Computed values

When Sn<sub>3</sub>GeSi<sub>2</sub> in Cm is calculated with rMS-RPBEl (remark: doubtful: it includes the strain energy of another functional's geometry), the formation energy is 0.1 eV per atom.
We ran DFT-HSE06 on Al incorporated on the Ga sublattice in Ga<sub>3</sub>PdMg<sub>2</sub> in P6<sub>3</sub>/mmc (1 in 18) and found that its density of electronic states g(E) within roughly 0.4 eV on either side of the Fermi level is 0.225 states/eV per atom.
When Au incorporated on the Cu sublattice (site 1 of 3) in Ga<sub>3</sub>Cu<sub>4</sub>Ca<sub>2</sub>Si in P-4m2 (12.5% Au) is calculated with HSE12s, the density of electronic states g(E) within roughly 0.4 eV on either side of the Fermi level is 0.351 states/eV per atom.
When VNbO<sub>5</sub> (100) in P4/nmm (10.2 Å film) is calculated with PBEsol+U, the CBM depth below vacuum is 5.2 eV.
We ran HSE06+BSE on zircon-type VScO<sub>4</sub> and found that its exciton binding energy (lowest direct state) is 0.526 eV and its refractive index at 589 nm including excitonic effects is 2.302.
When Al<sub>5</sub>B<sub>2</sub>N<sub>7</sub> in R3m is calculated with DFT (LDA) (remark: doubtful: it includes the strain energy of another functional's geometry), the formation energy is -1.4 eV per atom.
When Lu incorporated on the Y sublattice (site 2 of 2) in Cu<sub>5</sub>Y<sub>4</sub>La in P4/mmm (1 in 16) is calculated with optPBE-vdW (remark: doubtful: it includes the strain energy of another functional's geometry), the substitution energy E<sub>sub</sub> is 0.0 eV.
We ran DFT-r2SCAN on P incorporated on the O sublattice (site 4 of 4) in CuK<sub>6</sub>Si<sub>2</sub>O<sub>8</sub> in P-1 (1 in 16) (remark: doubtful: two programs disagree under PBEsol) and found that its substitution energy E<sub>sub</sub> is 5.5 eV.
We ran PET-OMat-S (machine-learned potential) on NaAsS<sub>2</sub> in C2/c and found that its mean atomic volume is 23 Å3/atom. Experiment gives NaAsS2 (P21/c) a volume of 23.00 Å³/atom (diffraction).
We ran DFT-r2SCAN on a neutral Pd monovacancy (site 3 of 3) in Ga<sub>3</sub>CuPd<sub>4</sub>La<sub>2</sub> in P-4m2 (30-atom cell) and found that its density of electronic states g(E) within roughly 0.4 eV on either side of the Fermi level is 0.616 states/eV per atom.
We ran DFT-r2SCAN on Br incorporated on the O sublattice (site 3 of 3) in SnSr<sub>2</sub>O<sub>4</sub> in P4<sub>2</sub>/ncm (1 in 16) and found that its unit-cell edge length a is 5.874 angstrom, its c lattice constant is 12.95 angstrom, its average distance from the dopant atom to the nearest neighboring atom is 2.738 angstrom and its relative variation of the volume per atom is 7.222 %.
When Hf2TiNbSi8 in Pm is calculated with v2-sregTM, the density of electronic states g(E) within roughly 0.4 eV on either side of the Fermi level is 0.364 states/eV per atom.
We ran HSE06+D3(BJ) on P substituting for Se (site 1 of 5) in HfSSe in P1 (1 in 10) and found that its calculated largest energy gap near the Fermi level is 1.061 eV and its calculated gap between the highest occupied and lowest unoccupied levels is 0.000 eV.
We ran HISS on ScY<sub>2</sub>N<sub>3</sub> (010) in Immm (7.1 Å film) and found that its calculated smallest direct gap is 1.783 eV.
When Cl incorporated on the S sublattice (site 4 of 7) in Zn<sub>7</sub>HgS<sub>7</sub>Te in Pm (7.14% Cl) is calculated with MS-PBEl, the calculated largest energy gap near the Fermi level is 0.575 eV and the calculated gap between the highest occupied and lowest unoccupied levels is 0.000 eV.
We ran DFT-PBEsol on CuNi3Sn2Sb in Cm (remark: without LO-TO splitting) and found that its ω<sub>max</sub>(Γ) is 260 cm⁻¹.